According to PBEsol+D3, InAlN2 in R3m has a V/N of 13 Å^3/atom. At the r2SCAN meta-GGA level, Rh2O3(II)-type In₂O₃ (biaxial ε_∥ = +1.5%, (010) plane) shows a V/N of 13 Å^3/atom. As measured, unstrained In2O3 (R-3c) has a volume of 12.61 Å³/atom (diffraction). At the rVV10 level, Cl in P2₁/c, monoclinic shows a V/N of 26 Å^3/atom. Measurements on Cl (Cmce) find a volume of 27.53 Å³/atom (22 K, diffraction). According to PET-OMAD-S (machine-learned potential), AlBP₂ in P3m1, trigonal has a V/N of 16 Å^3/atom. At the DFT (PBEsol) level, PtRhCuAl3 in Pmm2 shows a V/N of 16 Å^3/atom. At the r2SCAN meta-GGA level, MgZn3S2Te2 in R3m shows a V/N of 25 Å^3/atom. At the HSE03+SOC level, ordered CaHf₀.₅Zr₀.₅Sb₀.₅P₁.₅ in Pm, monoclinic (biaxial ε_∥ = -1%, (001) plane) shows a V/N of 22 Å^3/atom. According to DFT (PBEsol), Cd₂CaCs₂S₄ in C2/m, monoclinic (+2.4% uniaxial deformation along [100]) has a V/N of 28 Å^3/atom. According to HSE06 hybrid DFT, Ag₅Fe₄ in I4/mmm, tetragonal (remark: doubtful: it relaxed to a cell whose proportions differ from the given one's by over 8%) has a V/N of 16 Å^3/atom. According to HSEsol, MoWTaHf in Pmmm, orthorhombic has a V/N of 17 Å^3/atom. At the DFT-LDA level, ordered Mg₀.₅Cd₀.₅S in I4̄2d, tetragonal shows a V/N of 23 Å^3/atom. At the r2SCAN meta-GGA level, GaW₂C in Cm, monoclinic shows a V/N of 13 Å^3/atom. According to DFT (PBEsol), ordered In₀.₇₅Ga₀.₂₅P₀.₅Sb₀.₅ in Cm, monoclinic has a V/N of 28 Å^3/atom. According to r2SCAN meta-GGA, FeB in P6̄m2, hexagonal has a V/N of 8 Å^3/atom. In the lab, FeB (Pnma) shows a volume of 8.23 Å³/atom (300 K, diffraction). At the DFT-LDA level, ScAl₃O₆ in R3̄, rhombohedral shows a V/N of 9 Å^3/atom. At the HSE06 hybrid DFT level, ordered Rb₀.₅K₁.₅N₂F in Cm, monoclinic (P = 10 GPa) shows a V/N of 15 Å^3/atom. At the r2SCAN meta-GGA level, Sc₂Se in P6₃mc, hexagonal shows a V/N of 23 Å^3/atom. At the PET-OMat-S+D3(BJ) (machine-learned potential) level, C₂H₃AgClN in P2₁/m, monoclinic shows a V/N of 13 Å^3/atom. At the MACE-MPA-0+D3(BJ) (machine-learned potential) level, CrCuO₂ in Cmcm, orthorhombic (P = 1.5 GPa) (remark: doubtful) shows a V/N of 11 Å^3/atom. As measured, CrCuO2 (R-3m) at ambient pressure has a volume of 10.91 Å³/atom (diffraction). According to MACE-MPA-0 (machine-learned potential), Ru₃MnSc₂Si₄ in C222, orthorhombic has a V/N of 16 Å^3/atom. At the SOGGA11 level, CdHg3ZnSe5 in Imm2 (at 2 GPa) shows a V/N of 29 Å^3/atom. According to DFT-LDA, WTaAs₂ in Imm2, orthorhombic has a V/N of 16 Å^3/atom. At the rVV10 level, Zr₃S₅Te in P3m1, trigonal shows a V/N of 24 Å^3/atom. According to r2SCAN meta-GGA, ZrGa7 in Fm-3m has a V/N of 18 Å^3/atom.